Computed values

(010) TaNb2N3 surface (Amm2), 4.4 Å film by PBE => specific surface energy 2.97 J/m²
Co, (0001) film, about 14 Å thick, with Ir for the outermost Co by WC => workfunction 5.66 eV
TiGaAl (I41md), neutral titanium monovacancy (next to 6 Al, 4 Ga and 2 Ti), 24-atom cell by PBEsol (remark: doubtful: the average over energy may be far from the value at the Fermi level itself, and can even change the other way) => density of states within about 0.4 eV of the Fermi energy 0.427 states/eV per atom
Zn2SnSiO6 (R3) by PBEsol => me* 0.25 m_e
(010) MnP-type palladium monogermanide surface (Pnma), 8.9 Å film by PBE => workfunction 4.55 eV
(100) lutetium nickel borocarbide surface (I4/mmm), 3.4 Å film by r²SCAN => density of states within about 0.2 eV of the Fermi energy 0.488 states/eV per atom
(100) Mg2SnSiN4 surface (I-4), 9.4 Å film by HSE06 => theoretical Eg^dir 0.585 eV
ordered Si2.5Ge1.5C (Cm) by r²SCAN => density of states within about 0.2 eV of the Fermi energy 0.099 states/eV per atom
CuInTe2 (I-42d), (110) surface, 6.5 Å film by PBE => IP 4.72 eV
orthorhombic tridymite (silicon dioxide) (C2221) by non-SCC DFTB (tight binding) => average volume per atom 13.9 Å3/atom [experiment: volume 15.08 Å³/atom (diffraction)]
B1 lead sulphide, neutral lead antisite on the sulfur site, 32-atom cell, Pb-rich by PBE (remark: doubtful) => defect formation enthalpy ΔHf 1.86 eV
MgCdCu2O4 (Pm) by r²SCAN (remark: doubtful: it includes the strain energy of another functional's geometry) => formation energy -1.21 eV/atom